| Crystal | Space group | Case | Method | Remark | Calculated electronic band gap [eV] | expt. |
|---|---|---|---|---|---|---|
| monoclinic CoRu | C2/m | +2.25% uniaxial strain along [010] | PBEsol | - | 0.00 | - |
| orthorhombic Mo2Se3Te | Pmm2 | -0.75% biaxial strain in the (010) plane | LDA | - | 0.64 | Mo2Se3Te (alloy, P63/mmc): optical gap = 1.42 eV (1 layer, photoluminescence peak) |
| orthorhombic SnSiO4 | Pmma | at 3 GPa | HSE06@PBE | - | 4.42 | - |
| BaSrHf2O6 | Amm2 | +2% biaxial strain in the (001) plane | WC | - | 3.35 | - |
| Bi2Se3 (bismuth selenide) | - | nanosheet | HSE06 | - | 1.48 | - |
| cubic Sc2MgO4 | Fd-3m | - | B3LYP | - | 5.98 | - |
| monoclinic ZrBr4 (zirconium tetrabromide) | P2/c | -1.5% biaxial strain in the (001) plane | HSE06@PBE | - | 4.12 | - |
| trigonal SbGaN2 | P3m1 | - | rSCAN | - | 0.00 | - |
| tetragonal Zr2BiNaO6 | P4mm | - | PBE | - | 2.78 | - |
| Pd2Cu3 | P4/mmm | +2.25% shear strain between [110] and [001] | PBE | - | 0.00 | - |
| cubic In4As3P | P-43m | +2.4% biaxial strain in the (001) plane | r²SCAN | doubtful: so small a gap may close between the k-points | 0.03 | - |
| wurtzite aluminum antimonide | P63mc | +2.4% biaxial strain in the (11-20) plane, other dimensions held | GLLB-SC | - | 1.69 | unstrained AlSb (F-43m): band gap = 1.68 eV (27 K) |